Crystal & Space group & Method & Remark & Result & experiment \\
\hline
wurtzite ZnSe & P63mc & PBE & - & mean atomic volume 23.5 Å^3/atom & volume = 22.39 Å³/atom (diffraction) \\
Ni & - & PBEsol & doubtful & net spin moment 0.59 Bohr magnetons per atom & saturation moment per atom = 0.604 μB (extrapolated to 0 K) \\